Calculations on Zr$_3$Ge$_3$N$_8$ in R3, #146 with DFT (PBE) yield a mean electron effective mass of 0.36 electron masses. With DFT (PBE), we obtain for V$_2$ZrSi$_2$ in I4/mmm, #139 a formation energy of -0.62 eV per atom. Calculations on MgZn$_2$SeTe$_2$ in P3m1, #156 with revPBE+D3 yield a formation energy of -0.56 eV per atom. With SCAN, we obtain for Ba3GeSe4 in P4/mmm (remark: doubtful: it includes the strain energy of another functional's geometry) a formation energy of -1.68 eV per atom. Calculations on WN in I4/mmm, #139 (+2.4% biaxial strain in the (001) plane, other dimensions held) with DFT-LDA yield a density of states within about 0.2 eV of the Fermi level of 0.502 states/eV per atom, an energy relative to the unstrained cell of 35.44 meV/atom and a mean in-plane stress, positive in tension of 18.92 GPa. Calculations on Ge$_3$C$_5$ in P$\bar{4}$3m, #215 with DFT (PBE) yield a formation energy of 0.72 eV per atom. Calculations on WSe$_3$ in P2$_1$/c, #14 with PET-OMAD-S (machine-learned potential) yield a volume of 22.1 Å³ per atom. Calculations on Ti$_2$Ga$_2$SnGe in P4mm, #99 with SevenNet-l3i5 (machine-learned potential) yield a bulk modulus of 84 GPa. With DFT (r2SCAN), we obtain for RbCuVN$_2$ in P$\bar{4}$m2, #115 a net magnetic moment of 0.20 μB per atom. Calculations on Mn$_4$CP$_2$ in P$\bar{6}$2m, #189 with DFT (PBE) yield a largest spin moment on one atom of 2.060 μB. With DFT (PBE), we obtain for ZrGeSi$_2$O$_8$ in P3, #143 a volume of 19.3 Å³ per atom. With rSCAN, we obtain for Sn$_5$C$_3$Ge$_2$ in R3m, #160 a density of states within about 0.2 eV of the Fermi level of 0.200 states/eV per atom. Calculations on Hf$_4$CN$_3$ in C2/m, #12 (C2/m order with 46% unlike pairs) with DFT (r2SCAN) yield a volume of 11.7 Å³ per atom. Calculations on AsAlO$_3$ in R3m, #160 (at 4.5 GPa) with PBEsol+D3(BJ) yield a volume of 10.5 Å³ per atom. With DFT (PBEsol), we obtain for NbAs in I4$_1$md, #109 (+2.4% uniaxial strain along [001]) an energy relative to the unstrained cell of 4.732 meV/atom and a uniaxial stress, positive in tension of 3.707 GPa. Calculations on α-CsPbBr$_3$ (-1% biaxial strain in the (111) plane) with DFT (PBE) yield a lattice constant a of 5.992 Å, a density of 4.476 g/cm³, a mean distance to the nearest neighbour of 3.238 Å, a shortest distance from Pb to its first shell of neighbours of 2.996 Å, a longest distance from Pb to its first shell of neighbours of 2.996 Å and a strain normal to the (111) plane of 1.314 %. In experiments on unstrained CsPbBr3 (Pm-3m), a = 5.87 Å (diffraction). In experiments on unstrained CsPbBr3 (orthorhombic, Pnma), the density is 4.86 g/cm³. With DFT (r2SCAN), we obtain for Hf$_3$SiO$_8$ in Immm, #71 a longest distance from Si to its first shell of neighbours of 1.916 Å. With DFT (PBE), we obtain for TiGe in P63/mmc a lowest optical phonon at the zone centre (negative if imaginary) of 100.7 cm⁻¹. Calculations on CaCN$_2$ in R$\bar{3}$m, #166 with DFT-LDA yield a hole mass (harmonic mean over directions) of 0.744 m_e. Calculations on SiC in I$\bar{4}$m2, #119 (+2% biaxial strain in the (001) plane) with DFT (PBEsol) yield a lattice constant a of 3.018 Å, a lattice constant c of 23.66 Å, a density of 3.089 g/cm³, a mean distance to the nearest neighbour of 1.826 Å, a shortest distance from C to its first shell of neighbours of 1.735 Å and a longest distance from C to its first shell of neighbours of 1.875 Å. Measurements on unstrained SiC (hexagonal, P63mc) find a density of 3.2 g/cm³ (300 K). Calculations on MnCoAl$_2$ in P4/mmm, #123 (+1.2% biaxial strain in the (110) plane) with DFT (PBEsol) yield a density of states within about 0.2 eV of the Fermi level of 0.685 states/eV per atom, a mean Fermi velocity of 2.878 10⁵ m/s, a spin polarisation near the Fermi level of -66.60 %, a largest spin moment on one atom of 1.595 μB, an energy relative to the unstrained cell of 3.123 meV/atom and a mean in-plane stress, positive in tension of 3.114 GPa. With DFT-LDA, we obtain for L12 ScIr$_3$ a density of states within about 0.2 eV of the Fermi level of 1.017 states/eV per atom and a mean Fermi velocity of 4.072 10⁵ m/s. With DFT (PBE), we obtain for CdPtSe$_2$ in P$\bar{3}$m1, #164 a density of 7.474 g/cm³, a mean distance to the nearest neighbour of 2.813 Å, a lattice constant a of 3.740 Å, a lattice constant c of 8.538 Å and a mean distance from the Cd site to its 8 nearest neighbours of 3.671 Å. Calculations on CsLaHf$_2$O$_6$ in P4/mmm, #123 with DFT (PBE) (remark: doubtful) yield a hole mass (harmonic mean over directions) of 1.642 m_e.